At the PBE+D3(BJ) level, hexagonal zinc tin nitride (space group No. 187) shows a mass per unit volume of 5.916 g/cm³, a mean nearest-neighbour distance of 1.994 angstrom, an a-axis length of 3.454 angstrom, a c-axis length of 5.762 angstrom and a ⟨d<sub>NN</sub>⟩ (Sn site, 3-fold coordination) of 1.994 angstrom.
According to r2SCAN, tetragonal PbSn<sub>2</sub>Si (space group No. 115) has a mass per unit volume of 6.058 g/cm³, a mean nearest-neighbour distance of 2.713 angstrom, an a-axis length of 4.475 angstrom, a c-axis length of 6.470 angstrom and a ⟨d<sub>NN</sub>⟩ (Pb site, 4-fold coordination) of 2.868 angstrom.
Experiment gives PbBa3O (Pm-3m) a = 5.489 Å (single crystal, 295 K, single-crystal X-ray diffraction). At the PBEsol level, inverse perovskite PbBa<sub>3</sub>O shows a mass per unit volume of 6.595 g/cm³, a mean nearest-neighbour distance of 2.939 angstrom, an a-axis length of 5.428 angstrom and a ⟨d<sub>NN</sub>⟩ (Ba site, 2-fold coordination) of 2.714 angstrom.
According to PBEsol, KLaTi2O6 (space group Fm-3m) has a mass per unit volume of 5.228 g/cm³ and a mean nearest-neighbour distance of 2.104 angstrom.
As measured, LiInTe2 (tetragonal, I-42d) has a density of 4.87 g/cm³. According to PBEsol, cubic lithium indium telluride (space group No. 227) has a mass per unit volume of 5.980 g/cm³, a mean nearest-neighbour distance of 2.967 angstrom and an a-axis length of 11.88 angstrom.
According to PBE, monoclinic Ti<sub>3</sub>NbSi<sub>4</sub> (space group No. 6) has a mass per unit volume of 4.811 g/cm³, a mean nearest-neighbour distance of 2.494 angstrom, an a-axis length of 5.027 angstrom, a cell parameter along the b axis of 3.667 angstrom, a c-axis length of 6.531 angstrom and a conventional unit-cell parameter β of 90.05 degrees.
At the rev-vdW-DF2 level, WNbP₂Br₂ (space group P-6m2) shows a mass per unit volume of 7.130 g/cm³, a mean nearest-neighbour distance of 2.561 angstrom, an a-axis length of 3.270 angstrom, a c-axis length of 12.53 angstrom and a ⟨d<sub>NN</sub>⟩ (Nb site, 6-fold coordination) of 2.660 angstrom.
According to r2SCAN, tetragonal Ca<sub>2</sub>RbAsSe (space group No. 119) has a mass per unit volume of 2.614 g/cm³, a mean nearest-neighbour distance of 2.920 angstrom, an a-axis length of 4.974 angstrom, a c-axis length of 16.41 angstrom and a ⟨d<sub>NN</sub>⟩ (Ca site, 3-fold coordination) of 2.804 angstrom.
At the PBEsol level, trigonal InGaNAs (space group No. 156) shows a mass per unit volume of 6.022 g/cm³, a mean nearest-neighbour distance of 2.131 angstrom, an a-axis length of 3.752 angstrom, a c-axis length of 6.186 angstrom and a ⟨d<sub>NN</sub>⟩ (In site, 3-fold coordination) of 2.249 angstrom.
Experiment gives AlAs (zincblende, F-43m) a density of 3.717 g/cm³ (300 K). According to PBE, wurtzite AlAs (space group P63mc) has a mass per unit volume of 3.601 g/cm³, a mean nearest-neighbour distance of 2.478 angstrom, an a-axis length of 4.042 angstrom, a c-axis length of 6.643 angstrom and a ⟨d<sub>NN</sub>⟩ (As site, 4-fold coordination) of 2.480 angstrom.
Experiment gives CoAl (Pm-3m) a density of 6.14 g/cm³ (B2, from lattice parameters) and a = 2.86 Å (CsCl type). At the LDA level, B2 CoAl (space group Pm-3m) shows a mass per unit volume of 6.508 g/cm³, a mean nearest-neighbour distance of 2.424 angstrom, an a-axis length of 2.799 angstrom and a ⟨d<sub>NN</sub>⟩ (Co site, 8-fold coordination) of 2.424 angstrom.
When unstrained SrF2 (Fm-3m) is measured, the density is 4.24 g/cm³ (theoretical full density). According to PBEsol, cubic strontium fluoride (-1.5% biaxial strain parallel to (001)) has a mass per unit volume of 4.431 g/cm³, a mean nearest-neighbour distance of 2.482 angstrom, a smallest first-neighbour distance of fluorine of 2.482 angstrom, a maximum first-shell F–neighbour separation r<sub>max</sub> of 2.482 angstrom and a relative change in the (001) interplanar spacing of 1.166 %.
In experiments on SrHfO3 (Pm-3m), a = 4.08 Å (E2_1 (perovskite type)). In experiments on SrHfO3 (perovskite), the density is 7.74 g/cm³ (from unit-cell volume). At the r2SCAN level, cubic strontium hafnate shows a mass per unit volume of 7.536 g/cm³, a mean nearest-neighbour distance of 2.223 angstrom, an a-axis length of 4.106 angstrom and a closest interatomic contact involving hafnium of 2.053 angstrom.
At the r2SCAN level, Co3NiSi8 (space group Pm-3m) (-1% uniaxial strain along [110]) shows a mass per unit volume of 5.085 g/cm³, a mean nearest-neighbour distance of 2.296 angstrom, a smallest first-neighbour distance of cobalt of 2.293 angstrom, a maximum first-shell Co–neighbour separation r<sub>max</sub> of 2.300 angstrom and a ⟨ε<sub>⊥</sub>⟩ of 0.345 %.
Experiment gives YAg (Pm-3m) a = 3.62 Å (CsCl type, 298 K). At the r2SCAN level, CsCl-type YAg shows a mass per unit volume of 6.845 g/cm³, a mean nearest-neighbour distance of 3.142 angstrom, an a-axis length of 3.628 angstrom and a ⟨d<sub>NN</sub>⟩ (Ag site, 8-fold coordination) of 3.142 angstrom.
According to rev-vdW-DF2, ZrPtS4 (space group P-3m1) has a mass per unit volume of 5.617 g/cm³, a mean nearest-neighbour distance of 2.483 angstrom, an a-axis length of 3.604 angstrom, a c-axis length of 10.90 angstrom and a ⟨d<sub>NN</sub>⟩ (Zr site, 6-fold coordination) of 2.557 angstrom.
At the PBEsol level, orthorhombic In<sub>2</sub>Ca<sub>2</sub>O<sub>5</sub> (space group No. 46) shows a mass per unit volume of 5.124 g/cm³, a mean nearest-neighbour distance of 2.121 angstrom, an a-axis length of 14.97 angstrom, a cell parameter along the b axis of 5.872 angstrom, a c-axis length of 5.747 angstrom and a ⟨d<sub>NN</sub>⟩ (Ca site, 7-fold coordination) of 2.536 angstrom.
At the rev-vdW-DF2 level, Ge2InGaTe5 (space group R3m) shows a mass per unit volume of 6.286 g/cm³, a mean nearest-neighbour distance of 2.864 angstrom, an a-axis length of 4.161 angstrom, a c-axis length of 51.14 angstrom and a ⟨d<sub>NN</sub>⟩ (In site, 6-fold coordination) of 2.989 angstrom.
At the PBE+D3(BJ) level, InVP₂Br₂ (space group Pm) shows a mass per unit volume of 5.088 g/cm³, a mean nearest-neighbour distance of 2.505 angstrom, an a-axis length of 5.464 angstrom, a cell parameter along the b axis of 3.513 angstrom, a c-axis length of 6.595 angstrom and a conventional unit-cell parameter β of 92.47 degrees.
According to PBEsol, cubic ZrTiSrSnO<sub>6</sub> (space group No. 216) has a mass per unit volume of 5.674 g/cm³, a mean nearest-neighbour distance of 2.136 angstrom, an a-axis length of 8.024 angstrom and a ⟨d<sub>NN</sub>⟩ (Sn site, 12-fold coordination) of 2.838 angstrom.
According to PBEsol, tetragonal Ga<sub>3</sub>As<sub>2</sub>Sb (space group No. 119) has a mass per unit volume of 5.412 g/cm³, a mean nearest-neighbour distance of 2.499 angstrom, an a-axis length of 4.126 angstrom, a c-axis length of 17.33 angstrom and a ⟨d<sub>NN</sub>⟩ (Ga site, 4-fold coordination) of 2.520 angstrom.
At the r2SCAN level, orthorhombic Hg<sub>5</sub>S<sub>3</sub>SeTe (space group No. 44) shows a mass per unit volume of 7.580 g/cm³, a mean nearest-neighbour distance of 2.629 angstrom, an a-axis length of 4.351 angstrom, a cell parameter along the b axis of 4.351 angstrom, a c-axis length of 30.22 angstrom and a ⟨d<sub>NN</sub>⟩ (Hg site, 4-fold coordination) of 2.651 angstrom.
According to PBEsol, cubic TiZrBa<sub>2</sub>O<sub>6</sub> (space group No. 225) (-1% biaxial strain parallel to (001)) has a mass per unit volume of 6.360 g/cm³, a mean nearest-neighbour distance of 2.153 angstrom, a smallest first-neighbour distance of zirconium of 2.076 angstrom, a maximum first-shell Zr–neighbour separation r<sub>max</sub> of 2.104 angstrom and a relative change in the (001) interplanar spacing of 0.631 %.
At the PBE level, rhombohedral ordered Mg<sub>0.5</sub>Zn<sub>0.5</sub>O (space group No. 166) shows a mass per unit volume of 5.108 g/cm³, a mean nearest-neighbour distance of 2.135 angstrom, an a-axis length of 3.042 angstrom, a c-axis length of 14.81 angstrom and a closest interatomic contact involving zinc of 2.171 angstrom.